Computed values

| Formula | Space group | System | observed | Method | Remark | top zone-centre optical mode [cm⁻¹] |
|---|---|---|---|---|---|---|
| NbTaK$_{2}$O$_{6}$ | P4/mmm, tetragonal | ε_[001] = -2.4%, uniaxial | - | PBE | without LO-TO splitting | 882 |
| WMoS4 | P-6m2 | +1.5% biaxial strain in the (0001) plane | - | PBE+D3(BJ) | without LO-TO splitting | 460 |
| Ti$_{3}$SrBa$_{2}$O$_{9}$ | Amm2, orthorhombic | - | - | rigid-ion Morse (force field) | doubtful; without LO-TO splitting | 695 |
| MoHf | Pm$\bar{3}$m, cubic | with the lattice vectors of TiMo | - | r²SCAN | without LO-TO splitting | 221 |
| MoSnS$_{4}$ | P$\bar{6}$m2, hexagonal | - | - | PBE+D3(BJ) | without LO-TO splitting | 425 |
| rhombohedral MoS$_{2}$ | - | +0.75% (0001) biaxial strain | unstrained MoS2 (P63/mmc): highest zone-centre phonon 470 cm⁻¹ (300 K, infrared reflectivity) | MACE-MPA-0+D3(BJ) (machine-learned potential) | without LO-TO splitting | 481 |
| MnCoPd3Ni3 | Pmm2 | - | - | SevenNet-l3i5 (machine-learned potential) | without LO-TO splitting | 249 |
| Zn$_{4}$SeTe$_{3}$ | P$\bar{4}$m2, tetragonal | - | - | PBEsol | without LO-TO splitting | 209 |
| TiSi$_{3}$O$_{8}$ | C2/m, monoclinic | - | - | PBEsol | without LO-TO splitting | 883 |
| Al$_{4}$PAs$_{2}$Sb | R3m, rhombohedral | ε_[0001] = +0.5%, uniaxial | - | MACE-MPA-0 (machine-learned potential) | without LO-TO splitting | 404 |
| Ge$_{3}$Br$_{2}$I$_{4}$ | P$\bar{3}$m1, trigonal | - | - | LDA | without LO-TO splitting | 200 |
| PtSSe | - | ultrathin sheet, strained +1.6% along both in-plane axes | - | GFN1-xTB (tight binding) | without LO-TO splitting | 292 |
| ZrSiC$_{2}$ | R3m, rhombohedral | (0001) in-plane biaxial strain of +3.6%, no out-of-plane cell relaxation | - | PBEsol | without LO-TO splitting | 717 |
| matlockite-type BaFBr | P4/nmm, tetragonal | ε_[110] = -1.2%, uniaxial | - | PBEsol | without LO-TO splitting | 264 |
| Ag1 Au2 N1 | P4/mmm | - | - | PW91 | without LO-TO splitting | 473 |
| wurtzite ZnO | P6$_{3}$mc, hexagonal | ε_[11$\bar{2}$0] = +2%, uniaxial | ZnO (P63mc): highest zone-centre phonon 552 cm⁻¹ (the silent B1 mode, at 10 K, by inelastic neutron scattering, on a single crystal) | PET-MAD-S 1.6 (machine-learned potential) | without LO-TO splitting | 538 |
| Li$_{2}$GeCrS$_{6}$ | R3, rhombohedral | - | - | PET-OMat-S (machine-learned potential) | without LO-TO splitting | 356 |
| ZnCdEuP$_{2}$ | P3m1, trigonal | - | - | MACE-MPA-0 (machine-learned potential) | without LO-TO splitting | 267 |
| AgLiCl$_{2}$ | R$\bar{3}$m, rhombohedral | ε_[1$\bar{1}$00] = -1.6%, uniaxial | - | PBEsol | without LO-TO splitting | 279 |
| InGaO3 | R-3 | +2% biaxial strain in the (0001) plane, other dimensions held | - | PBE | without LO-TO splitting | 571 |
| Al1 Bi2 La1 O6 | R3 | - | - | MACE-MPA-0 (machine-learned potential) | without LO-TO splitting | 599 |
| NbTaC$_{2}$ | P$\bar{6}$m2, hexagonal | - | - | PBEsol | without LO-TO splitting | 697 |
| zinc-blende GaN | F-43m | on the lattice of AlN | unstrained GaN (F-43m): highest zone-centre phonon 552 cm⁻¹ | PBE | without LO-TO splitting | 594 |
| Na3As-type Na$_{3}$Sb | - | -0.8% (0001) biaxial strain | - | PET-OMAD-S (machine-learned potential) | without LO-TO splitting | 198 |
| GeSi$_{3}$ | R3m, rhombohedral | - | Si0.75Ge0.25 (diamond-type random alloy, Fd-3m): highest zone-centre phonon 502 cm⁻¹ (film, 300 K, Raman scattering) | PET-OMAD-S (machine-learned potential) | without LO-TO splitting | 488 |
| SiGe | Pmma, orthorhombic | - | Si0.5Ge0.5 (diamond-type random alloy, Fd-3m): highest zone-centre phonon 490 cm⁻¹ (film, 300 K, Raman scattering) | PBE | without LO-TO splitting | 465 |
| HfO2 | P42/nmc | -1.6% uniaxial strain along [100] | unstrained HfO2 (P21/c): highest zone-centre phonon 773 cm⁻¹ (Raman scattering) | PBEsol | without LO-TO splitting | 673 |
| AgMgP | Pnma, orthorhombic | +1.5% (001) biaxial strain | - | PBE | without LO-TO splitting | 304 |
| RbCs$_{2}$I$_{3}$ | I4/mmm, tetragonal | - | - | MACE-MPA-0+D3(BJ) (machine-learned potential) | without LO-TO splitting | 78 |
| AlSc$_{4}$N$_{5}$ | C2/m, monoclinic | - | - | PET-MAD-S 1.6 (machine-learned potential) | without LO-TO splitting | 668 |
| CuAgI$_{2}$ | P3m1, trigonal | - | - | SevenNet-l3i5+D3(BJ) (machine-learned potential) | without LO-TO splitting | 147 |
| AgNb$_{2}$LiO$_{6}$ | R32, rhombohedral | - | - | PET-OMat-S (machine-learned potential) | without LO-TO splitting | 834 |